DFT-r2SCAN predicts that Ni₄AgCuSb₂ (Pm) has a density of states within about 0.2 eV of the Fermi level of 0.566 states/eV per atom.

DFT-PBE gives Zr₂As₃PS₁₂ (Pm) a volume of 28.2 Å³/atom.

GFN1-xTB (tight binding) gives beta-tin Si (+1.5% strain applied along the [110] axis) a lowest optical phonon at the zone centre (negative if imaginary) of 126.9 cm⁻¹.

DFT-PBEsol gives rock-salt LaP (Fm-3m) (-3% biaxial strain in the (001) plane) an energy relative to the unstrained cell of 33.72 meV/atom and a mean in-plane stress, positive in tension of -7.182 GPa.

r²SCAN+rVV10 predicts that Pb₂NbZrO₆ (Fm-3m) (under uniaxial strain of +1.5% in the [110] direction, other dimensions fixed) has a density of states within about 0.2 eV of the Fermi level of 0.374 states/eV per atom, an energy relative to the unstrained cell of 1.954 meV/atom and a uniaxial stress, positive in tension of 2.920 GPa.

PET-OMat-S (machine-learned potential) predicts that SiC₁₁ (P-6m2) (remark: doubtful: it includes the strain energy of another functional's geometry) has a formation energy of 0.51 eV/atom.

PET-OMAD-S (machine-learned potential) predicts that TaNb₂B₂ (P4/mbm) has a volume of 12.5 Å³/atom.

vdW-DF predicts that Ti₂W₂NiCu₃ (I4mm) has a volume of 14.5 Å³/atom.

CHGNet 0.3.0 (machine-learned potential) predicts that Ba2FeNbO6 (Amm2) has a volume of 14.1 Å³/atom.

DFT-r2SCAN gives Au₅CuSn₂ (Pmm2) a density of states within about 0.2 eV of the Fermi level of 0.272 states/eV per atom.

rigid-ion Morse (force field) gives MgZnO2 (P3m1) an energy relative to the Pmc21 structure of 1.28 meV/atom.

HSE06@PBE predicts that GaB₃N₃P (P3m1) has a calculated smallest direct gap of 1.024 eV.

DFT-PBEsol gives ScSbGa₄Al₂N₈ (I-4m2) (remark: doubtful: it includes the strain energy of another functional's geometry) a formation energy of -0.77 eV/atom.

DFT-PBE gives 4H-SiC (P63mc) (started as P63mc (form 1)) (remark: doubtful: it includes the strain energy of another functional's geometry) an energy relative to the R3m structure of -0.21 meV/atom.

As measured, HfGeO4 (I41/a) has a volume of 10.34 Å³/atom (diffraction). DFT-PBE predicts that HfGeO₄ (Cmmm) has a volume of 11.3 Å³/atom.

Measurements on unstrained Rb2SnCl6 (Fm-3m) find an optical gap of 4.42 eV (powder, diffuse reflectance). AM05 predicts that vacancy-ordered double perovskite Rb₂SnCl₆ (+1.5% strain applied along the [110] axis) has a calculated band gap of 2.29 eV.

DFT (LDA) gives ordered Ba₀.₅Sr₀.₅HfO₃ (P4/mmm) (3 GPa) a calculated band gap of 3.55 eV.

TPSS gives TiNbAlC (P-6m2) a formation energy of -0.70 eV/atom.

DFT-r2SCAN gives HfZr₅Au₂Ag (Fmm2) (ε_biax = +1.5% in the (001) plane) a longest distance from Ag to its first shell of neighbours of 3.263 Å and a strain normal to the (001) plane of -2.031 %.

HSE06@PBE gives SnSi₅C₆ (R3) (ε_biax = -0.8% in the (0001) plane) a calculated smallest direct gap of 3.454 eV.

DFT-PBEsol gives FeCoNi (P3m1) (on the lattice of FeCoPd) a density of states within about 0.2 eV of the Fermi level of 1.421 states/eV per atom, a mean Fermi velocity of 2.138 10⁵ m/s, a spin polarisation near the Fermi level of -77.06 % and a largest spin moment on one atom of 2.684 μB.

DFT (LDA) gives hexagonal LiO (P6₃/mmc) (remark: doubtful) a hole mass (harmonic mean over directions) of 2.662 m_e.

DFT-PBEsol predicts that HfWTi₂Si₄ (Pm) has a density of states within about 0.2 eV of the Fermi level of 0.528 states/eV per atom.

GFN1-xTB (tight binding) predicts that ordered W₀.₅Mo₀.₅SSe (P-3m1) (+1% strain applied along the [1-100] axis) (remark: doubtful: it relaxed to a cell whose proportions differ from the given one's by over 8%) has a volume of 18.4 Å³/atom.

PET-MAD-S 1.6 (machine-learned potential) predicts that In2PSb (P4/mmm) has a shear modulus (Hill average) of 34.89 GPa, a Young's modulus (Hill average) of 88.77 GPa, an elastic constant C11 of 108.8 GPa, an elastic constant C12 of 57.89 GPa, an elastic constant C13 of 28.78 GPa and an elastic constant C33 of 136.5 GPa.

DFT (LDA) predicts that ordered Mg₀.₃₇₅Cd₀.₆₂₅Te (Amm2) (Amm2-type order, 38% pairs of dissimilar atoms) has a calculated smallest direct gap of 1.277 eV.

DFT-PBE predicts that TaNbVN3 (P3m1) has a density of states within about 0.4 eV of the Fermi level of 0.303 states/eV per atom.

MACE-MPA-0 (machine-learned potential) predicts that Al₃SbAs₂ (P3m1) has a lowest optical phonon at the zone centre (negative if imaginary) of 55.23 cm⁻¹.

Experiment gives BiFeO3 (perovskite) a saturation moment per atom of 0.01 μB (in a saturating field, 5 K, weak ferromagnetism of canted antiferromagnet, epitaxial film, SQUID magnetometry). DFT-r2SCAN predicts that BiFeO3 (Pm-3m) has a magnetic moment of 0.81 μB/atom.

DFT-PBEsol gives GaScNAs (P3m1) a volume of 17.9 Å³/atom.

DFT-PBEsol predicts that ordered W₀.₇₅Mo₀.₂₅Si₂ (C2/m) (-1.5% strain applied along the [010] axis) has a lattice constant a of 12.43 Å, a lattice constant b of 3.152 Å, a lattice constant c of 8.469 Å, a density of 9.117 g/cm³, a mean distance to the nearest neighbour of 2.593 Å and a shortest distance from Si to its first shell of neighbours of 2.588 Å.

DFT-PBEsol gives Sr3In3Si2TaO14 (P321) a density of 5.387 g/cm³, a mean distance to the nearest neighbour of 1.906 Å, a lattice constant a of 8.470 Å, a lattice constant c of 5.301 Å and a mean distance from the In site to its 4 nearest neighbours of 2.057 Å.